Simulation summary

CrMn2Na3O6 (space group C2/m) was studied in r2SCAN+U+rVV10, where its largest local moment equals 3.34 μ_B, its saturation magnetic polarisation Js equals 0.00 T and its energy advantage of parallel spin alignment over the best alternative arrangement equals -37 meV per magnetic atom.

Within DD-r2SCANH with spin-orbit coupling, RbB2F7 (space group C2) is found to have an energy by which the lowest direct gap exceeds the band gap with the DD-r2SCANH functional of 0.00 eV.

Within DFT-r2SCAN, wurtzite beryllium monoxide is found to have a r2SCAN electronic dielectric constant of 2.95. In experiments on it, the electronic permittivity is 3 (alpha, 300 K, approximate).

smithsonite (zinc(II) carbonate) (space group R-3c) was studied in DD-r2SCANH with spin-orbit coupling, where its energy by which the lowest direct gap exceeds the band gap with the DD-r2SCANH functional equals 0.96 eV.

Within r2SCAN+rVV10, ScLiSe2 (space group Cmme) is found to have a formation energy of -1.80 eV/atom.

Within r2SCAN+U, lithium nickel dioxide (space group Pna2_1) is found to have a formation energy of -1.34 eV/atom. In experiments on LiNiO2 (R-3m), the formation enthalpy is -593.2 kJ/mol (powder, 298 K, high-temperature oxide melt drop solution calorimetry).

Heusler Co2MnSb (space group Fm-3m) (transition: Curie) was studied in DFT-PBE, where its magnetic disordering energy equals 123 meV per spin, its fraction of the local moment magnitude retained in the spin-disordered state equals 83 % and its P(spin-disordered) − P(spin-ordered) equals -1.5 GPa.

Cs2CuMnCl6 (space group C2/m) was studied in r2SCAN+U+rVV10, where its formation energy equals -1.69 eV/atom.

Ni3KTe3 (space group Immm) was studied in r2SCAN+rVV10, where its crystal density equals 5.78 g/cm^3, its ΔE vs. competing phases equals 48 meV per atom, its crystal binding energy relative to isolated atoms equals 3.67 eV/atom and its D(EF) equals 0.44 per eV per atom.

Within r2SCAN+rVV10, Eu(OCN)2 (space group Fdd2) is found to have a formation energy of -1.25 eV/atom.

Within DFT-r2SCAN, CuKF4 (space group P4/mbm) is found to have a largest local moment of 1.11 μ_B, a saturation magnetic polarisation Js of 0.00 T and an energy advantage of parallel spin alignment over the best alternative arrangement of -210 meV per magnetic atom.

MgRbP (space group P4/nmm) was studied in DFT-r2SCAN, where its net spin moment equals 0.00 Bohr magnetons per atom.

Ba4SbI5 (space group Cmmm) was studied in r2SCAN+rVV10, where its volume per atom equals 50.5 Å³ per atom.

Within r2SCAN+D4, P2HCl2F3 (space group P1) is found to have a crystal density of 1.91 g/cm^3 and a ΔE vs. competing phases of 109 meV per atom.

Within r2SCAN+rVV10, Rb2TaAgPo4 (space group Fddd) is found to have a formation energy of -0.51 eV/atom.

Within r2SCAN+rVV10, Ni2SbF6 (space group P-31m) is found to have a net spin moment of 0.33 Bohr magnetons per atom.

Ba2YbCl6 (space group P-3m1) was studied in DFT-PBEsol, where its f-electron excitation energy to the unoccupied bands in the Hubbard-I approximation equals 3.2 eV.

Os2SiB (space group Pnma) was studied in DFT-r2SCAN, where its calculated energy band gap equals 0.00 eV.

BiSrO2Br (space group I4mm) was studied in DFT-PBE, where its crystal density equals 6.13 g/cm^3, its ΔE vs. competing phases equals 43 meV per atom and its crystal binding energy relative to isolated atoms equals 4.25 eV/atom.

MnPbK4Te4 (space group I-4) was studied in DFT-PBE, where its net spin moment equals 0.00 Bohr magnetons per atom.

Within diffusion Monte Carlo on cohesion (with LDA's fixed nodes), vacancy-ordered double perovskite cesium hexabromotellurate(IV) (space group Fm-3m) is found to have an atomisation energy per atom calculated with diffusion QMC of 2.57 eV/atom.

Within DFT-r2SCAN, NiBe3P2 (space group Pn-3m) is found to have a K0 of 138 GPa.

Within DFT-HSE06, TiCl2 (space group P-3m1) is found to have a net spin moment of 0.00 Bohr magnetons per atom.

NaVWO6 (space group P3) was studied in DFT-r2SCAN, where its crystal density equals 5.24 g/cm^3 and its crystal binding energy relative to isolated atoms equals 5.80 eV/atom.